Task: estimate the WC result for rhombohedral Ca1 Se1 Te1 Zn1 in #160.
Answer: atomic volume 30.6 A^3/atom

Task: estimate the HSE06 hybrid DFT result for cubic In2 Pd1 in #225.
Answer: C44 27.55 GPa, isotropic Poisson ratio (VRH) 0.359, longitudinal sound velocity v_l (polycrystalline) 3.777 km s⁻¹, aggregate shear-wave velocity V_S 1.773 km s⁻¹ and elastic-constant Debye temperature T_D 212.5 K

Q: What does r2SCAN meta-GGA give for monoclinic Bi1 Se3 Te1 in #11 (at p = 2 GPa)?
A: The cell length a is 6.719 Å, the unit-cell parameter b is 4.335 Å, the c-axis lattice parameter is 10.40 Å, the crystallographic density D_x is 6.373 g/cm³, the average distance from each atom to its closest neighbor is 2.722 Å and the minimum first-shell distance around Se is 2.481 Å.

Task: estimate the DFT (PBEsol) result for hexagonal As1 Ru1 Zr1 in #189.
Answer: N(E) within ~0.2 eV of E_F 0.646 states/eV per atom

Q: What does rVV10 give for Pu4BiAs3 in Pm-3m?
A: The atomic volume is 28.2 A^3/atom.

Task: estimate the r²SCAN+rVV10 result for orthorhombic B1 Te1 in #42.
Answer: 50th-percentile optical transition energy 5.060 eV

Q: What does HSE06+D3(BJ) give for monoclinic C₆H₁₁F₆N₂P in #14 (at p = 2 GPa)?
A: The frequency of the lowest Γ-point optical mode (negative values denote imaginary frequencies) is 36.05 cm-1.

Task: estimate the r2SCAN meta-GGA result for rhombohedral Ca3 In4 O9 in #155 (remark: doubtful).
Answer: directionally averaged hole effective mass (harmonic mean) 1.653 m₀

Q: What does HSE06+D3(BJ) give for C20H20F6O4PS12 in P-1 (at 6 GPa)?
A: The N(E) within ~0.4 eV of E_F is 0.046 states/eV per atom.

Q: What does r²SCAN+D3(BJ) give for rhombohedral S1 Sb4 Se3 Te2 in #160 ((0001) in-plane biaxial strain of -1%)?
A: The average electron effective mass is 0.16 m₀.

Task: estimate the r2SCAN meta-GGA result for monoclinic Ga2 N5 Sc3 in #12 ((010) in-plane biaxial strain of +3%).
Answer: cell length a 10.03 Å, unit-cell parameter b 4.367 Å, c-axis lattice parameter 7.041 Å, crystallographic density D_x 5.125 g/cm³, average distance from each atom to its closest neighbor 2.161 Å and minimum first-shell distance around Sc 2.184 Å

Task: estimate the DFT (PBEsol) result for tetragonal Sr₂NiWO₆ (+2% strain applied along the [001] axis).
Answer: atomic volume 12.1 A^3/atom
Experiment gives unstrained Sr2NiWO6 (I4/m) a volume of 12.22 Å³/atom (diffraction).

Task: estimate the mBEEF result for cubic B1 Ir3 La1 in #221.
Answer: reflectivity R(λ = 589 nm) 48.84 %, RI at 589 nm 4.011, optical constant k at λ = 589 nm 2.499, RI at 193 nm 1.596 and optical constant k at λ = 193 nm 2.573

Task: estimate the PBEsol+DMFT result for hexagonal Fe1 Zn3 Zr2 in #194.
Answer: largest screened d-shell local moment in the paramagnetic phase 0.798 μ_B, largest instantaneous d-shell moment m_inst 1.950 μ_B and quasiparticle mass renormalisation 1.383

Task: estimate the HSEsol result for orthorhombic O4 Sn1 Ti1 in #19.
Answer: calculated smallest direct gap 4.424 eV

Q: What does EAM (force field) give for trigonal Au4 Co1 Cu5 in #156?
A: The frequency of the lowest Γ-point optical mode (negative values denote imaginary frequencies) is 19.31 cm-1.

Q: What does DFT (PBEsol) give for cubic Au1 F6 P1 in #225?
A: The formation energy per atom is -1.92 eV per atom.

Task: estimate the evGW0@r²SCAN result for tetragonal Ba1 Bi1 F1 Se2 in #129 (+0.5% strain applied along the [110] axis).
Answer: calculated smallest direct gap 0.762 eV

Q: What does DFT-LDA give for monoclinic Al5 Ni1 Ru4 in #12?
A: The N(E) within ~0.2 eV of E_F is 0.521 states/eV per atom.

Task: estimate the mBEEF result for CaSc2Pt3 in P4/mmm (+3% uniaxial strain along [001], other dimensions held).
Answer: N(E) within ~0.2 eV of E_F 0.528 states/eV per atom

Task: estimate the r2SCAN meta-GGA result for hexagonal Al6 Ga2 Mn1 in #190.
Answer: formation energy per atom 0.05 eV per atom

Task: estimate the r2SCAN meta-GGA result for BaMgAg in P4/nmm.
Answer: atomic volume 31.8 A^3/atom

Q: What does DFT (PBEsol) give for cubic Co1 Mn1 Pt1 Sn1 in #216?
A: The formation energy per atom is -0.17 eV per atom.

Task: estimate the r²SCAN+rVV10 result for rhombohedral Te8 Ti3 V1 in #166.
Answer: magnetic moment per atom 0.12 μB per atom